Pt1 Si1 Th1 (space group I41md, no. 109) / r²SCAN+rVV10 / net moment 0.0 μB/atom
ScZrP2 (space group R-3m) / r²SCAN / density 4.43 g/cm³ / energy above competing phases 7 meV/atom / cohesive energy 5.75 eV/atom / states at Fermi level 0.38 per eV per atom
Ir3 Sn2 Th1 (space group P6/mmm, no. 191) / r²SCAN+rVV10 / energy of formation -0.4 eV/atom
MnBrCl (space group P21/c) / r²SCAN+rVV10 / energy of formation -1.4 eV/atom
Ba1 Sb1 Sc3 (space group I4/mmm, no. 139) / r²SCAN+rVV10 / volume 30 Å³/atom
Ba1 Pt1 Sr1 (space group R3m, no. 160) / r²SCAN / energy of formation -0.7 eV/atom
Al1 Be1 Pt2 (space group Fm-3m, no. 225) / r²SCAN / net moment 0.0 μB/atom
Na7Dy3Cl16 (space group P-1) / r²SCAN / density 2.89 g/cm³ / energy above competing phases 11 meV/atom
Zr2TcOs (space group Fm-3m), (331) surface / r²SCAN / surface energy 2.7 J/m2
Ca1 S4 Y2 (space group Fd-3m, no. 227), interstitial H / the study of a defect (r²SCAN, against HSE06's band edges) / defect's formation energy in mid-gap, under the growth that favours it 1.06 eV
Lu1 Ru1 (space group Pm-3m, no. 221) / r²SCAN+rVV10 / net moment 0.0 μB/atom
MgIn2Se4 (space group I-4) / r²SCAN / calculated band gap 1.9 eV
RaAuAs (space group P-6m2), (11-22) surface / r²SCAN+rVV10 / surface energy 0.7 J/m2
Zr3Co2RuSb3 (space group I-4m2) / r²SCAN / calculated band gap 0.0 eV
CaSn3 (space group Pm-3m) / r²SCAN+rVV10 / energy of formation -0.4 eV/atom; vs measured: formation enthalpy = -180 kJ/mol (give or take 0.044, at 298 K)
Gd2Ni (space group R-3m) / r²SCAN / net moment 0.0 μB/atom